SrHg (space group Pm-3m) | DFT-PBE | volume: 32.1 Å³ per atom [lab value: volume = 30.93 Å³/atom (diffraction)]